orthorhombic palladium diselenide(100), 6.3 Å film by DFT (r2SCAN) -> work function φ 5.27 eV [expt.: PdSe2 (puckered pentagonal layered, Pbca): work function 4.88 eV (film, 20 layers, Kelvin probe force microscopy)]
rock-salt zirconium mononitride(110), 8.1 Å film by DFT-PBEsol -> work function φ 2.98 eV [expt.: ZrN (Fm-3m): work function 3.9 eV]
Hf5C2N3 (I4/mmm), (110) surface, 9.1 Å film by DFT-PBEsol -> work function φ 2.74 eV
orthorhombic TaNbN$_{2}$(100) (Imm2), 4.3 Å film by DFT-PBEsol -> work function φ 4.86 eV
orthorhombic Ti$_{3}$MoN$_{2}$(100) (Imm2), 4.1 Å film by DFT (LDA) -> work function φ 3.74 eV
ThCr2Si2-type LaCo$_{2}$P$_{2}$(101) (I4/mmm), 7.1 Å film by DFT-PBEsol -> work function φ 4.25 eV
orthorhombic IrPtSi$_{2}$(100) (Pmn2$_{1}$), 5.3 Å film by DFT-PBE -> work function φ 4.93 eV
molybdenum(110), 4.5 Å film by DFT (r2SCAN) -> work function φ 4.41 eV [expt.: work function 4.95 eV ((110) face)]
Cr3Te4 (C2/m), (001) surface, 18.4 Å film by DFT-PBE -> work function φ 4.76 eV [expt.: Cr3Te4 (C2/m): work function 5.49 eV (film, 7 nm, synchrotron photoemission)]
orthorhombic iron ditelluride(001), 3.8 Å film by DFT (r2SCAN) (remark: doubtful) -> work function φ 4.73 eV
tetragonal niobium arsenide(100) (I4$_{1}$md), 5.2 Å film by rev-vdW-DF2 -> work function φ 4.73 eV
hexagonal LaNiZn(10-10) (P-62m), 6.2 Å film by r²SCAN+rVV10 -> work function φ 2.74 eV